[GGA-PBE] Ag6PbO5 (I4mm), on the lattice of Na6PbO5: average nearest-neighbor distance = 2.207 Å, mean radius of the first coordination shell around the silver site = 2.521 Å
[GGA-PBEsol] ordered Sn0.2Si0.3Ge0.5 (I-4m2), (001) in-plane biaxial strain of -2.4%: lattice strain perpendicular to the (001) planes = 1.931 %
[revPBE] HfN2W (P-6m2), under uniaxial strain of -0.8% in the [0001] direction: calculated band gap Eg = 0.00 eV
[WC+SOC] Ta (Im-3m): average DOS within approximately ±0.2 eV of the Fermi level = 1.360 states/eV per atom, avg. Fermi velocity vF = 5.968 10⁵ m/s
[GGA-PBE] Al4Ni15Sb (P4/mmm): E_form = -0.37 eV/atom
[vdW-DF] Fe6CoNi (Amm2), +1% biaxial strain in the (001) plane: average DOS within approximately ±0.2 eV of the Fermi level = 0.916 states/eV per atom, spin polarization near the Fermi level = -44.79 %, largest atomic spin magnetic moment = 2.561 Bohr magnetons
[r²SCAN] CHf2N2Ti (Imm2): mean atomic volume = 11.2 A^3/atom
[r²SCAN] C7Ge5 (Cm): average DOS within approximately ±0.4 eV of the Fermi level = 0.093 states/eV per atom
[GGA-PBEsol] GeN4Si2 (Imma): lattice parameter a = 5.584 Å, unit-cell edge length b = 5.604 Å, cell length c = 7.915 Å, crystallographic density Dx = 4.956 g/cc, average nearest-neighbor distance = 1.827 Å, min. Si–1NN distance = 1.778 Å
[SevenNet-0 (machine-learned potential)] Sr2RuNbO6 (C2/m): lowest q = 0 optical phonon frequency ν_opt (minus sign if imaginary) = 25.15 cm^-1
[revPBE] wurtzite InP (P63mc), +4.5% uniaxial strain along [0001], other dimensions held: lowest q = 0 optical phonon frequency ν_opt (minus sign if imaginary) = 56.75 cm^-1
[GFN1-xTB (tight binding)] 8H-CSi, (0001) in-plane biaxial strain of -1%: calculated band gap Eg = 2.11 eV; vs experiment: unstrained CSi (8H, P63mc): band gap 2.86 eV (indirect, exciton gap)
[GGA-PBEsol] Ti2GaAl (Cmmm), -0.75% biaxial strain in the (100) plane: mean atomic volume = 15.3 A^3/atom
[LDA] C2SiTi (R3m): mean atomic volume = 11.4 A^3/atom
[GGA-PBE] chalcopyrite CuInSe2, under uniaxial strain of -1% in the [001] direction: mean atomic volume = 25.4 A^3/atom; vs experiment: unstrained CuInSe2 (I-42d): volume 24.30 Å³/atom (293 K, diffraction)
[WC] alpha-Zr (P63/mmc): average DOS within approximately ±0.2 eV of the Fermi level = 1.028 states/eV per atom, avg. Fermi velocity vF = 3.338 10⁵ m/s
[GGA-PBE] monoclinic Ag2CO3, [100]–[010] shear strain: +1.2%: energy difference ΔE with respect to the unstrained lattice = 0.038 meV atom⁻¹, stress in shear = 0.071 GPa
[LDA] ordered CdSe0.5Te0.5 (P3m1), at a pressure of 4 GPa: mean atomic volume = 28.2 A^3/atom
[GLLB-SC] GeI4Pb (C2/m): hole eff. mass (directional harmonic avg.) = 0.773 m_0
[GLLB-SC] PbSSeSn (Pm), (001) in-plane biaxial strain of -3%: hole eff. mass (directional harmonic avg.) = 0.545 m_0
[WC] Sb2SeTe2, freestanding sheet, +0.75% uniaxial strain along the shortest lattice vector (remark: doubtful): valence band maximum below the vacuum level = 4.86 eV
[GGA-PBEsol] ordered SrHf0.5Zr0.5O3 (Fm-3m), at a pressure of 5 GPa: mean atomic volume = 13.6 A^3/atom
[GLLB-SC] ordered Ga0.5Al0.5N (R3m): electron effective mass = 0.24 m_0
[rev-vdW-DF2] ordered W0.75Mo0.25S2 (P-6m2): calculated band gap Eg = 0.90 eV; vs experiment: W0.75Mo0.25S2 (alloy, P63/mmc): optical gap 1.9 eV (1 layer, reflectance contrast at room temperature)